First-principles data

Compound	Space group	Case	observed	Method	Remark	Result
B2 ruthenium aluminide	Pm-3m	-4.5% [001] uniaxial strain	-	LDA	-	lowest optical phonon at the zone centre (negative if imaginary) 324.8 cm⁻¹
SnSi2C3	I-4m2	+2.4% isotropic strain within the (001) plane	-	PBEsol	-	strain normal to the (001) plane -2.009 %
Sc4InGaN6	C2/m	-	-	LDA	doubtful: it includes the strain energy of another functional's geometry	formation energy -1.6 eV/atom
Ir2NiCuAl4	Cmmm	+1.2% [010] uniaxial strain	-	LDA (VWN)	-	density of states within about 0.2 eV of the Fermi level 0.320 states/eV per atom
Nb2Te3Se	-	nanosheet	-	LDA	doubtful	work function 5.0 eV
NiTi2S2Se2	C2/m	-	-	PBEsol	-	density of states at the Fermi level 0.331 states/eV per atom
BST50	Amm2	-4.5% [001] uniaxial strain	Ba0.5Sr0.5TiO3 (alloy, Pm-3m): optical gap = 3.05 eV (film, spin-coated at 5500 rpm on Si(100), annealed 850 C, reflectance Tauc plot)	PBE	-	calculated band gap 1.7 eV
TiCoPtAl	P4mm	-	-	SevenNet-l3i5 (machine-learned potential)	-	formation energy -0.8 eV/atom
wurtzite boron phosphide	-	+2% isotropic strain within the (0001) plane	unstrained BP (F-43m): band gap = 2.0 eV (298 K)	PBE	-	calculated band gap 1.1 eV
MoAg	Cmmm	+3% [100] uniaxial strain	-	AM05	-	volume 16 Å³/atom
zirconia	P42/nmc	at a pressure of 8 GPa	-	rSCAN	doubtful	hole mass (harmonic mean over directions) 1.083 m_e
WCr3O12	Pm	-	-	rVV10	-	volume 12 Å³/atom
GaAlP2	Cm	-	-	r2SCAN	-	hole mass (harmonic mean over directions) 0.353 m_e
CoMn3Te4	C2/m	-	-	MACE-MPA-0 (machine-learned potential)	-	shear modulus (Hill average) 23.85 GPa; Young's modulus (Hill average) 59.59 GPa
Pb3Hg2Te5	C2/m	-2.4% biaxial strain in the (100) plane	-	MACE-MPA-0 (machine-learned potential)	-	energy relative to the unstrained cell 6.884 meV/atom; mean in-plane stress, positive in tension -1.429 GPa
Y4AsO4Cl	P2/m	+1% [010] uniaxial strain	-	PBE	-	volume 17 Å³/atom
CsCl-type NiMn	-	+2% isotropic strain within the (001) plane	-	PBE	doubtful	energy relative to the unstrained cell 2.943 meV/atom
HgZnS2	P3m1	at a pressure of 4 GPa	-	LDA	-	lattice constant a 3.828 Å; lattice constant c 32.35 Å; density 6.674 g/cm³; mean distance to the nearest neighbour 2.331 Å; shortest distance from Zn to its first shell of neighbours 2.249 Å; longest distance from Zn to its first shell of neighbours 2.314 Å
MnFePtCo	P4mm	-3% uniaxial strain along [001]	-	PBEsol	-	volume 13 Å³/atom
Mg3Zr2O7	Cmc21	-	-	r2SCAN	-	volume 11 Å³/atom
Sc3BN4	Pm	-	-	PBEsol	-	mean distance from the Sc site to its 4 nearest neighbours 2.109 Å
Si3C5	P-43m	-	-	r2SCAN	-	volume 9 Å³/atom
Ti2NF2Cl	Pmmm	-1% [010] uniaxial strain	-	PBEsol	-	volume 13 Å³/atom
Sn2LaNbO6	C2/m	-	-	MACE-MPA-0 (machine-learned potential)	-	lowest optical phonon at the zone centre (negative if imaginary) -84.80 cm⁻¹
SrCaTi2O6	Cmmm	-1% isotropic strain within the (001) plane	-	r2SCAN	-	longest distance from O to its first shell of neighbours 1.969 Å; strain normal to the (001) plane 0.724 %
tantalum arsenide	P-6m2	-1.5% isotropic strain within the (0001) plane	unstrained TaAs (non-centrosymmetric body-centred tetragonal, I41md): highest zone-centre phonon = 260.9 cm⁻¹ (single crystal, 300 K, polarized Raman scattering)	PET-MAD-S 1.6 (machine-learned potential)	without LO-TO splitting	highest zone-center phonon 258 cm-1
RbCuH2O2	C2	on the lattice of KCuH2O2	-	HSE06	-	calculated band gap 4.2 eV
WMoO6	P4mm	+2.4% biaxial strain in the (001) plane	-	PBE	doubtful	energy relative to the unstrained cell 19.77 meV/atom
W2GeSi3	I41md	+2% [001] uniaxial strain	-	r2SCAN+rVV10	-	density of states within about 0.4 eV of the Fermi level 0.143 states/eV per atom
chalcopyrite silver aluminum selenide	-	+3% isotropic strain within the (110) plane	unstrained AgAlSe2 (I-42d): volume = 23.83 Å³/atom (diffraction)	PBE	-	volume 26 Å³/atom
rock-salt scandium nitride	Fm-3m	-	band gap = 0.9 eV	PBE0	-	calculated band gap 1.6 eV
ZrSi3O8	P3	at a pressure of 1.5 GPa	-	LAK	-	electron effective mass 0.62 m_e